Calculated properties

| Compound | Symmetry | System | experiment | Theory | Volume per atom [Å3/atom] |
|---|---|---|---|---|---|
| HfNF | R-3m | - | - | HSE06 | 11.6 |
| CsLi2PSe4 | I-42m, tetragonal | - | - | r2SCAN+rVV10 | 27.2 |
| KAg7Ga8Te8S8 | P1, triclinic | - | - | HSEsol | 25.5 |
| Ti2VC2 | C2/m, monoclinic | - | - | r²SCAN | 11.5 |
| Nb2AlB6 | P6/mmm, hexagonal | - | - | r2SCAN+rVV10 | 9.0 |
| Sr3TeO6 | R-3 | - | Sr3TeO6 (P-1): volume = 14.36 Å³/atom (296 K, diffraction) | r²SCAN | 16.2 |
| Tc2FeGe5 | P-4n2 | - | - | r²SCAN | 14.8 |
| Zn2Si2As3P | C2, monoclinic | - | - | r2SCAN+D4 | 20.6 |
| Y2Fe2B2C | C2/m, monoclinic | - | - | r²SCAN | 13.3 |
| Mg8Hg3SnSe12 | P1, triclinic | - | - | HSEsol | 27.0 |
| Al31Ge16SbTe16 | P2, monoclinic | - | - | HSEsol | 26.4 |
| Sr3IrZn3 | Imm2, orthorhombic | - | - | r²SCAN | 27.6 |
| Zr6O2N | P-31m, trigonal | - | - | r²SCAN | 16.2 |
| LaAgAl2 | Cmcm, orthorhombic | - | - | r²SCAN | 23.1 |
| MnSn15Te16 | Im-3m, cubic | - | - | r2SCAN+rVV10 | 31.2 |
| Sr2InTaO6 | P21/c | - | volume = 13.35 Å³/atom (diffraction) | HSE06 | 13.4 |
| Mo8Zn56N | F-43m | no spin | - | r²SCAN | 14.2 |
| Be7PbSn8As16 | I-4, tetragonal | - | - | r2SCANh | 23.2 |
| Sr7Mg16MnP16 | Cm, monoclinic | - | - | r2SCANh | 22.8 |
| Ca2CdO3 | Cmcm, orthorhombic | - | - | HSE06 | 16.0 |
| Mn2Pd4AlSn | R-3m, rhombohedral | - | - | r²SCAN | 15.4 |
| PbSnO2 | Pmmn, orthorhombic | - | - | r2SCAN+rVV10 | 20.8 |
| Mn17Fe12 | I-43m, cubic | - | - | r²SCAN | 13.1 |
| perovskite LaInO3 | - | - | volume = 13.97 Å³/atom (295 K, diffraction) | HSE06 | 14.0 |
| RuRh3 | Pm-3m, cubic | - | - | r²SCAN | 13.7 |
| SrZnO2 | Pnma, orthorhombic | - | volume = 13.90 Å³/atom (diffraction) | HSE06 | 13.8 |
| PdGa26As27 | F-43m, cubic | - | - | r²SCAN | 22.7 |
| Ti2Ni3Be | P63/mmc, hexagonal | - | - | r²SCAN | 11.8 |
| CrZr3Se8 | R-3m, rhombohedral | - | - | r2SCAN+rVV10 | 24.9 |
| LaScPt2Ge2 | P-3m1, trigonal | - | - | r²SCAN | 19.9 |
| Hf36MoSn18P17 | P-3m1, trigonal | - | - | r²SCAN | 20.6 |
| Hf2CuN | Cmcm, orthorhombic | - | - | PBEsol | 14.1 |